Calculated properties

Crystal, Space group, Method, Elastic constant C33 [GPa], Elastic constant C44 [GPa], VRH Poisson's ratio, v_L (polycrystal) [km/s], Polycrystalline shear wave velocity [km/s], Debye temperature Θ_D from the average sound velocity [K], experimental value
MgSiN2, No. 156, GGA-PBEsol, 324.1, 58.00, 0.279, 9.351, 5.181, 775.7, "MgSiN2 (Pna21): Poisson's ratio = 0.237 (ceramic), longitudinal speed of sound = 10.33 km/s (polycrystal), transverse speed of sound = 5.99 km/s (polycrystal), Debye temperature = 900 K (polycrystal, from elastic constants)"